* LaAuCu2, film, in (11-20) orientation,, about 9 Å thick (on the ordered crystal's own axes), with Pt for the outermost Au: EV93 calculated bandgap 0.00 eV
* La2Pt2In (P4/mbm, No. 127): DFT-HSE06 calculated bandgap 0.00 eV
* ordered Sn0.5Ge0.5 (P63/mmc, No. 194), (10-10) surface, 11.2 Å film, hydrogen-capped: DFT-HSE06 calculated bandgap 0.96 eV
* MgSc3Ru2 (P4/mmm, No. 123), (110) surface, 6.8 Å film: HISS calculated bandgap 0.00 eV
* Ga2BP3 (Cm, No. 8), (010) surface, 16.3 Å film: DFT-HSE06 calculated bandgap 0.86 eV
* Zr4SnPN2 (P-6m2), (11-20) surface, 5.0 Å film: HSE12s calculated bandgap 0.00 eV
* LaAlS3 (R-3c, No. 167): DFT-HSE06 calculated bandgap 2.22 eV
* Cd2Pb2PAs3 (C2, No. 5): BEEF-vdW calculated bandgap 0.00 eV
* strontium zinc oxide (Pnma, No. 62): r2SCAN+D4 calculated bandgap 2.81 eV [experiment: SrZnO2 (Pnma): band gap = 3.95 eV (nanostructure, optical absorption edge)]
* Nb2CoAl3, film, in (10-10) orientation,, about 13 Å thick (on the ordered crystal's own axes), with Ti for the outermost Al: DFT-HSE06 calculated bandgap 0.00 eV
* Y4AgAl3, film, in (110) orientation,, about 10 Å thick, with Cd for the outermost Al: DFT-r2SCAN calculated bandgap 0.00 eV
* Co4CuSe8 (F-43m), (001) surface, 4.9 Å film: DFT-r2SCAN calculated bandgap 0.00 eV